{"compound": "tetragonal Cd4MgSeTe4", "space_group": "I-4m2", "method": "HSE06", "computed band gap [eV]": 1.71}
{"compound": "monoclinic At2BaCaH2O2", "space_group": "Cm", "method": "r2SCAN", "computed band gap [eV]": 3.31}
{"compound": "tetragonal AgAlS4Sn", "space_group": "I-4", "system": "(001)-plane biaxial strain: +1.6%, cell clamped out of plane", "method": "HSE06", "computed band gap [eV]": 2.69}
{"compound": "orthorhombic Mg2S3TeZn2", "space_group": "Amm2", "system": "pressure: 1 GPa", "method": "DD-r2SCANH", "computed band gap [eV]": 2.68}
{"compound": "MgScIrNi", "space_group": "F-43m", "method": "WC", "computed band gap [eV]": 0.00}
{"compound": "MgSnPAs", "space_group": "Cc", "method": "LDA", "computed band gap [eV]": 0.69}
{"compound": "tetragonal Ag4Te4Ti", "space_group": "I-42m", "method": "B3LYP+SOC", "computed band gap [eV]": 1.85}
{"compound": "CaC2-type barium peroxide", "method": "revPBE0", "computed band gap [eV]": 4.67}
{"compound": "In2Al2P3As", "space_group": "P-4m2", "system": "+3% uniaxial strain along [110]", "method": "PBEsol", "computed band gap [eV]": 0.99}
{"compound": "RuGe", "space_group": "Pnma", "method": "HSE06", "computed band gap [eV]": 0.00, "measured": "RuGe (B20 cubic, P213): band gap = 0.15 eV (ceramic, electrical resistivity)"}
{"compound": "tetragonal Ru5Si4Ta", "space_group": "P4/mmm", "method": "BEEF-vdW", "computed band gap [eV]": 0.00}
{"compound": "rhombohedral MgCN2 (magnesium cyanamide)", "space_group": "R-3m", "method": "PBE0", "computed band gap [eV]": 5.79}
{"compound": "Zr2MoC", "space_group": "P-6m2", "method": "HSE06", "computed band gap [eV]": 0.00}
{"compound": "anti-CdI2-type dititanium oxide", "space_group": "P-3m1", "system": "[1-100] axis strained uniaxially by +1%", "method": "r2SCAN+D3(BJ)-ATM", "computed band gap [eV]": 0.00}
{"compound": "tetragonal Mo4NbPt2Ru", "space_group": "P-4m2", "method": "SOGGA11", "computed band gap [eV]": 0.00}
{"compound": "monoclinic CsKLi2S4Sn2", "space_group": "Cm", "method": "r2SCAN+D3(BJ)-ATM", "computed band gap [eV]": 1.63}
{"compound": "tetragonal Fe5Ni", "space_group": "P4/mmm", "system": "[001] axis strained uniaxially by +3%", "method": "HISS", "remark": "not the ground state; doubtful: the cell isn't fully relaxed", "computed band gap [eV]": 0.00}
{"compound": "trigonal Al2C2Sr", "space_group": "P-3m1", "system": "(0001) plane strained biaxially by +0.5%", "method": "HSE06", "computed band gap [eV]": 1.14}
{"compound": "rhombohedral GaHf2Si3", "space_group": "R-3m", "system": "cell parameters taken from Hf2GaAl3", "method": "HSE06", "computed band gap [eV]": 0.00}
{"compound": "cubic tungsten trioxide", "system": "(111)-plane biaxial strain: +3.6%, cell clamped out of plane", "method": "HSE06", "computed band gap [eV]": 1.56, "measured": "unstrained WO3 (γ, monoclinic I): band gap = 2.6 eV (298 K)"}
{"compound": "monoclinic ordered InP0.4As0.6", "space_group": "Cm", "method": "r2SCAN+D3(BJ)-ATM", "computed band gap [eV]": 0.49, "measured": "InP0.4As0.6 (alloy, F-43m): band gap = 0.79 eV (film, 77 K, photoluminescence)"}
{"compound": "scheelite-type hafnium germanate", "method": "B3PW91", "computed band gap [eV]": 6.40}
{"compound": "tetragonal Mg3Y2Zr", "space_group": "P4/mmm", "method": "PBEsol", "computed band gap [eV]": 0.00}
{"compound": "orthorhombic FeMnNb4Ta4", "space_group": "Cmmm", "system": "+2.4% uniaxial deformation along [010], cell otherwise fixed", "method": "HSE06", "computed band gap [eV]": 0.00}